First-principles data

When Ni3Fe (Pm-3m) is measured, the volume is 11.14 Å³/atom (diffraction). According to MACE-MPA-0 (machine-learned potential), L12 Ni$_3$Fe has a mean atomic volume of 11.2 Å^3/atom.
At the DFT (LDA) level, CaBi2NbO6 (space group R3) (remark: doubtful: it includes the strain energy of another functional's geometry) shows a formation enthalpy of -2.29 eV/atom.
According to DFT-r2SCAN, Hg$_4$Zn$_3$Se$_2$Te$_5$ (space group R3m, no. 160) has a formation enthalpy of -0.35 eV/atom.
At the DFT-HSE06 level, Mo$_6$AlSi (space group P4/mmm, no. 123) (lattice fixed to that of Fe$_6$AlSi) (remark: doubtful: it relaxed to a cell whose proportions differ from the given one's by over 8%) shows a calculated VBM–CBM gap of 0.00 eV.
At the PBEsol+DMFT level, SrCaLa$_2$CoTe$_2$O$_{12}$ (space group R3, no. 146) shows a largest screened d-shell local moment in the paramagnetic phase of 2.855 Bohr magnetons and a highest instantaneous on-site magnetic moment of the d electrons of 2.885 Bohr magnetons.
At the DFT (LDA) level, V$_2$Pt$_2$Se$_5$Te$_3$ (space group P3m1, no. 156) (ferromagnetic (0001) planes stacked antiferromagnetically) shows a mean density of states in a window of roughly ±0.4 eV centred on E$_F$ of 0.576 states/eV per atom and a highest spin moment of any atom of 1.343 Bohr magnetons.
At the SG4 level, Ti3Ru3IrPt2Sn3 (space group Imm2) shows a calculated VBM–CBM gap of 0.00 eV.
At the DFT-HSE06 level, SrMg2Ag4 (space group I4/mmm) shows a calculated VBM–CBM gap of 0.00 eV.
According to DFT-PBEsol, Sc$_2$PBi (space group P6$_3$/mmc, no. 194) has a frequency of the lowest Γ-point optical mode (negative values denote imaginary frequencies) of 52.08 1/cm.
At the HSE06+D3(BJ) level, C2N2S2Se (space group Pnma) shows a conduction-band effective mass of 0.78 m_e.
According to PET-MAD-S 1.6 (machine-learned potential), Ti$_6$MnCo (space group Pmmm, no. 47) has an energy relative to the I4/mmm ordering of -0.745 meV per atom.
According to EAM (force field), Ni$_4$Au$_2$Ag$_3$ (space group C2/m, no. 12) has a mean atomic volume of 14.6 Å^3/atom.
According to DFT-r2SCAN, Zr$_2$Pt$_2$GaBi (space group I$\bar{4}$2d, no. 122) (-1% equibiaxial strain in (110)) has a conduction-band effective mass of 0.84 m_e.
At the SevenNet-0 (machine-learned potential) level, CaNi$_2$As$_2$ (space group P4/nmm, no. 129) shows a mean atomic volume of 16.6 Å^3/atom.
At the DFT-HSE06 level, FeSbO4 (space group I41md) (+2.4% biaxial strain in the (001) plane, other dimensions held) shows a magnetic moment per atom of 0.00 μB per atom.
According to PBEsol+DMFT, Ta$_2$MnCuPt$_{12}$ (space group I4/mmm, no. 139) (-0.5% equibiaxial strain in (001)) has a largest screened d-shell local moment in the paramagnetic phase of 4.030 Bohr magnetons and a highest instantaneous on-site magnetic moment of the d electrons of 4.116 Bohr magnetons.